rock-salt SrO in Fm-3m was studied in HSE06@PBE, where its computed smallest direct gap equals 5.057 eV. Experimentally, it has a smallest direct gap of 5.79 eV (at X, at an unstated temperature, by optical measurements, on a single crystal).